[HSE06] thulium ruthenium oxide Tm6RuO12 (R-3) (remark: 4f levels left out): calculated band gap = 0.94 eV
[r2SCAN+rVV10] sodium thallium indium iodide NaTl2InI6 (R3): calculated band gap = 1.75 eV
[HSE06] Hg1201 (P4/mmm): calculated band gap = 1.62 eV
[r2SCAN+rVV10] cesium rubidium gold oxide CsRbAu2O2 (Amm2): calculated band gap = 1.58 eV
[HSE06] Cu3O6P (Cmc21): calculated band gap = 2.49 eV
[HSE06] rubidium potassium plutonium iodide RbK2PuI6 (R3): calculated band gap = 3.00 eV
[HSE06] NaBrO2·3H2O (P-1): calculated band gap = 3.86 eV
[HSE06] Mo2TeSe3 (Pm): calculated band gap = 0.10 eV [experimental value: Mo2TeSe3 (alloy, P63/mmc): optical gap 1.42 eV (1 layer, photoluminescence peak)]
[HSE06] Sc2CI2 (P-3m1): calculated band gap = 0.74 eV
[HSE06] ThWO7Te (P21/c): calculated band gap = 4.57 eV
[r2SCAN+rVV10] PuNa2Br2Cl4 (C2/m): calculated band gap = 0.86 eV
[r²SCAN] intermetallic YbPdZn (Pnma): calculated band gap = 0.00 eV
[HSE06] Ge2ON2 (Imm2): calculated band gap = 4.25 eV
[HSE06] BiBaO2Cl (Cmcm): calculated band gap = 4.34 eV [experimental value: band gap 3.71 eV (powder, UV-vis diffuse reflectance)]
[HSE06] GeTaTe6 (C2/m): calculated band gap = 0.00 eV
[HSE06] copper cadmium chloride Cu2Cd3Cl8 (C2/m): calculated band gap = 3.22 eV
[r²SCAN] VBaAsO6 (P312): calculated band gap = 1.77 eV
[r²SCAN] intermetallic Ba4Cu3In (Pmm2): calculated band gap = 0.00 eV
[HSE06] C14H12Cl3N5Os (C2/c): calculated band gap = 2.78 eV
[r²SCAN] yttrium platinum nitride Y6Pt2N (P21/c): calculated band gap = 0.00 eV
[r²SCAN] BBO (Imma): calculated band gap = 5.58 eV [experimental value: BaB2O4 (R3c): optical gap 6.43 eV]
[HSE06] C15H14Br2N2O3 (P-1): calculated band gap = 3.29 eV
[HSE06] sodium copper uranium telluride Na2Cu2UTe4 (C2/m): calculated band gap = 1.05 eV
[HSE06] bismuth scandium telluride BiSc3Te2 (I4/mmm): calculated band gap = 0.00 eV